{"formula": "Ba3SrNb2O9", "sg": "P-3m1", "xc": "GGA-PBE", "volume per atom [Å³ per atom]": 16.1, "experiment": "Ba3SrNb2O9 (P63/mmc): volume 16.33 Å³/atom (diffraction)"}